We ran WC on InGaZnO4 (R3m) (+2% biaxial strain in the (0001) plane) and found that its calculated lowest direct band-gap energy E_dir is 1.145 eV. Experimentally, unstrained InGaZnO4 (R-3m) has a band gap of 3.27 eV (powder, optical gap). We ran PBE+D3(BJ) on orthorhombic Al2NP (Pmn21, orthorhombic) and found that its Voigt–Reuss–Hill shear modulus is 59.44 GPa and its Young's modulus (Voigt–Reuss–Hill average) is 152.6 GPa. We ran DFT-PBEsol on trigonal Sn6S5Se (P-3m1, trigonal) and found that its K0 is 61 GPa. We ran PET-OMat-S (machine-learned potential) on hexagonal NbTa2N3 (P-6, hexagonal) and found that its K0 is 299 GPa.